Calculated properties

## apatite Ca5(PO4)3F
r2SCAN meta-GGA results
bandgap (r2SCAN, SOC not included): 6.41 eV

## BiSnSbO6 in P-31c
r2SCAN meta-GGA results
bandgap (r2SCAN, SOC not included): 2.77 eV
experiment: BiSnSbO6 (cubic pyrochlore, Fd-3m): band gap = 2.83 eV (powder, UV-vis diffuse reflectance)

## Na4SrSi2Te6 in C2
r2SCAN meta-GGA results
bandgap (r2SCAN, SOC not included): 2.28 eV

## TlZnInF6 in Imma
r2SCAN meta-GGA results
bandgap (r2SCAN, SOC not included): 4.29 eV